| Crystal | Symmetry | Case | Method | Remark | Result | experimental value |
|---|---|---|---|---|---|---|
| Cs2SnI6 | Fm-3m | - | SevenNet-l3i5+D3(BJ) (machine-learned potential) | - | average volume per atom 43.7 Å^3/atom | volume = 43.67 Å³/atom (293 K, diffraction) |
| Zn₃MgO₄ | Pm | V_{O}× defect (site 1 of 4), 32 atoms per supercell, pure elements as reference | PBE | doubtful: it includes the strain energy of another functional's geometry | E_f 3.30 eV | - |
| B2PN | P-4m2 | Se substituting for P, 1 in 8 | B3LYP | - | theoretical energy of the lowest unoccupied state relative to the highest occupied state 0.000 eV | - |
| BiScO₂Te | I4mm | Ge_{Bi} defect, 1/5 substitution | PBE | - | energy of substitution 0.07 eV | - |
| Pb₃Se₂Te | C2/m | Na_{Pb} defect (site 2 of 2), 1/15 substitution | PET-OMat-S (machine-learned potential) | - | energy of substitution -0.75 eV | - |
| AlGa₂In₂P₅ | R3m | - | PBEsol | - | conduction-band effective mass 0.10 m0 | - |
| CdCaF₄ | C2/m | (100) facet, 6.2 Å thick film | HSE06@PBE | - | electron affinity (EA) 3.17 eV | - |
| LaRbO₂ | R3̄m | V_{Rb}× defect, calculated in a cell of 28 atoms | PBE | - | theoretical widest band gap in the vicinity of the Fermi level 3.660 eV; theoretical energy of the lowest unoccupied state relative to the highest occupied state 0.000 eV | - |
| FeSeS | Pmn21 | - | PBEsol | doubtful | low-frequency dielectric constant 31.4 | - |
| NbZrCN | R3m | V_{Zr}× defect, calculated in a cell of 28 atoms | LDA | - | density of states N(E) averaged over approximately EF ± 0.4 eV 0.267 states/eV per atom | - |
| InGa2N3 | Cmc21 | - | PBEsol | - | theoretical electronic band gap 1.00 eV | - |
| NaCuCl2 | P3m1 | - | r²SCAN+D3(BJ) | without LO-TO splitting | top zone-centre optical mode 248 1/cm | - |
| NbTaN₂ | P6̄m2 | P_{N} defect, 1/18 substitution | PBEsol | - | unit-cell edge length a 2.981 Å; lattice parameter c 5.583 Å; mean dopant-site bond length (CN = 6) 2.333 Å; relative change in volume per atom 2.863 % | - |
| aluminum nitride | Fm3̄m | S_{N} defect, 1/27 substitution | LDA | doubtful | total spin magnetic moment of the cell 0.000 μB; largest local spin magnetic moment μ_spin 0.000 μB | - |
| PtPdZrHfSi₂ | Pmc2₁ | (010) facet, 22.6 Å thick film | LDA | doubtful: it includes the strain energy of another functional's geometry | specific surface energy 2.76 J/m² | - |
| WC-type NbN | P-6m2 | neutral N vacancy, 36-atom cell | r2SCAN | - | density of states N(E) averaged over approximately EF ± 0.4 eV 0.223 states/eV per atom | - |
| BaSrRu2O6 | Amm2 | N substituting for O (site 2 of 4), 1 in 18 | LDA | doubtful: it includes the strain energy of another functional's geometry | energy of substitution 1.98 eV | - |
| rammelsbergite (NiAs2) | Pnnm | Pd substituting for Ni, 1 in 8 | rSCAN | - | density of states N(E) averaged over approximately EF ± 0.4 eV 0.339 states/eV per atom | - |
| Li6VBr7Cl | I4mm | - | rSCAN | doubtful: it includes the strain energy of another functional's geometry | ΔH_mix relative to Li₆VCl₈ (Fm3̄m) and Li₆VBr₈ (Fm3̄m) 4.446 meV/atom | - |
| cupric sulfide | Cmcm | (001) facet, 13.2 Å thick film | PBE | - | work function 3.02 eV | - |
| magnesia | Fm3̄m | - | PW91 | - | average volume per atom 9.5 Å^3/atom | volume = 9.33 Å³/atom (298 K, diffraction) |
| HfCd | - | (110) film, about 9 Å thick ({100} on the underlying cubic axes), with Li for the outermost Cd | PBEsol | - | theoretical electronic band gap 0.00 eV | - |
| Hf3Se4STe | - | sheet | LDA | doubtful | VBM depth below vacuum 5.51 eV | - |
| MgCdCaO3 | C2/m | - | SevenNet-0 (machine-learned potential) | - | G_Hill 34.05 GPa; Young's modulus E in the Hill approximation 91.62 GPa; max. Γ phonon freq. (computed cell) 499.2 1/cm; Hill-averaged Poisson ratio 0.345; vL (polycrystal) 5.836 km/s; polycrystalline transverse sound velocity 2.837 km/s | - |